crystal	space group	case	method	result	observed
TiMo₂S₃Se₃	Cm	-	HSE06+D3(BJ)	computed gap between filled and empty levels 0.573 eV	-
GaAlBi2	I-42d	(110) surface, 9.0 Å film	HSE06 hybrid DFT	computed smallest direct gap 0.918 eV	-
UPd₂Si₂	Fmmm	-	BEEF-vdW	density of states within about 0.4 eV of the Fermi level 1.333 states/eV per atom; largest spin moment on one atom 2.145 μB	UPd2Si2 (I4/mmm): ordered moment 2.2 μB (for U, give or take 0.1, at 5 K, by neutron diffraction, on a single crystal)
CaCuP2	Cmcm	(100) surface, 10.2 Å film	HSE06 hybrid DFT	work function 3.94 eV	-